DFT results

Compound; experimental value; Theory; Theoretical smallest direct gap [eV]
willemite-II N4Si3; N4Si3 (Fd-3m): band gap 4.85 eV (powder, soft X-ray emission and absorption); LDA; 4.056